HgAlSiAs3 (C222), (011) surface by r²SCAN+rVV10 -> surface energy σ 0.68 J/m²
hexagonal AuLuO₂ (P6₃/mmc, hexagonal) by DD-r²SCANH with spin-orbit coupling -> Eg^dir − Eg (DD-r2SCANH) 0.00 eV
orthorhombic Pd₅TiMg₄ (Cmmm, orthorhombic) by DFT-r2SCAN -> rigidity modulus 39 GPa, Young modulus 104 GPa
Sr2Ir3O8 (C2/m) by r²SCAN+rVV10 -> formation energy -1.64 eV atom⁻¹
cubic Al₂Ca₃Si₃O₁₂ (Ia3̄d, cubic) by r²SCAN+U, at the ground state's structure -> Ce(III) 5d level depth below EC (est.) 1.62 eV
Al4BiSb3 (I-42m), (110) surface by DFT-r2SCAN -> surface energy σ 0.60 J/m²
MnP-type IrSi (Pnma), (011) surface by r²SCAN+rVV10 -> work function 4.86 eV; vs experiment: IrSi (Pnma): work function 5.08 eV (photoemission in UHV)
orthorhombic Pd₃As₄P₂ (Pca2₁, orthorhombic) by DFT-r2SCAN -> formation energy -0.33 eV atom⁻¹
hexagonal ScBe₃N₃ (P6₃/mmc, hexagonal) by DFT-r2SCAN -> bulk modulus B0 215 GPa
rhombohedral TlAg₆Pd₁₂ (R3̄, rhombohedral) by DFT-r2SCAN -> net magnetization 0.00 μ_B/atom
MgB2C2 (Pnnm) by DFT-HSE06 -> calculated band gap 2.24 eV
Hf2OsBi (P4/mmm) by DFT-r2SCAN -> formation energy -0.25 eV atom⁻¹
tetragonal Zr₅H₄S₂ (I4/mmm, tetragonal) by DFT-r2SCAN -> calculated band gap 0.00 eV
rock-salt BaTe (Fm-3m) by r²SCAN+rVV10 -> ρ 5.08 g/cc, signed distance to the hull of all other phases (positive above) -314 meV/atom, cohesive energy (E_coh) 4.46 eV atom⁻¹; vs experiment: density 5.13 g/cm³ (298 K), cohesive energy 707 kJ/mol (heats of formation)
monoclinic In₂NH₂S₂F(100) surface (C2/m, monoclinic) by r²SCAN+rVV10 -> ionisation energy I at the semilocal level 6.50 eV, E_vac − E_CBM (semilocal DFT) 5.16 eV
Sc2MgN (P63/mmc), dilute O solute by DFT-r2SCAN -> solution energy of O on the N site -6.31 eV, solution energy of O on the N site at saturation 0.70 eV, relaxation volume of O on the N site -2.9 Å3
tetragonal GaZnSr₃AsO₄ (P4/nmm, tetragonal) by DFT-HSE06 -> calculated band gap 1.06 eV
monoclinic MgSr₂N₂ (P2₁/m, monoclinic) by DFT-HSE06 -> calculated smallest direct gap 0.89 eV
rhombohedral TiMnBa₂O₆ (R3m, rhombohedral) by DFT-r2SCAN -> net magnetization 0.00 μ_B/atom
rhombohedral Ca₂SnSbS₆O₂₄ (R3, rhombohedral), non-spin-polarized by r²SCANh -> calculated band gap 2.62 eV
Co4P3S (Pm), (10-1) surface by r²SCAN+rVV10 -> surface energy σ 1.26 J/m²
triclinic Au₈Ge₅P₁₁ (P1, triclinic) by DFT-r2SCAN -> ρ 8.08 g/cc, signed distance to the hull of all other phases (positive above) 51 meV/atom, cohesive energy (E_coh) 3.62 eV atom⁻¹, DOS(EF) 0.24 per eV per atom
monazite-type YPO₄ by DFT-r2SCAN -> average volume per atom 11.3 Å3/atom; vs experiment: YPO4 (I41/amd): volume 11.87 Å³/atom (diffraction)
monoclinic Al₂GaAs₃ (Cc, monoclinic) by DFT-HSE06 -> calculated band gap 2.08 eV
triclinic NiN₂O₆ (P1̄, triclinic) by r²SCAN+U+rVV10 -> ρ 3.00 g/cc, signed distance to the hull of all other phases (positive above) 35 meV/atom
tetragonal RuZrTe (P4/nmm, tetragonal) by DFT-r2SCAN -> calculated band gap 0.00 eV
tetragonal Ga₈Pt₅Cs (P4/mbm, tetragonal) by DFT-r2SCAN -> formation energy -0.42 eV atom⁻¹
RuNbO4 (I41md) by DFT-r2SCAN -> rigidity modulus 100 GPa, Young modulus 265 GPa
tetragonal GaFe₁₁Y (P4/nmm, tetragonal) by DFT-r2SCAN -> maximum atomic magnetic moment μ_max 2.85 Bohr magnetons, spontaneous magnetization 1.94 T, Fermi-level spin polarization magnitude 47 %, energy advantage of parallel spin alignment over the best alternative arrangement 46 meV per magnetic atom
MgNiO3 (R-3) by DFT-r2SCAN -> average volume per atom 9.3 Å3/atom
monoclinic CuBiO₂(001) surface (P2₁/m, monoclinic) by HSE06, as a correction to r²SCAN+rVV10 -> HSE06 ionisation potential (IP) 5.08 eV, depth of the HSE06 conduction band minimum below the vacuum level 3.27 eV
tetragonal Mo₂TiB₂(211) surface (P4/mbm, tetragonal) by DFT-r2SCAN -> surface energy σ 3.24 J/m²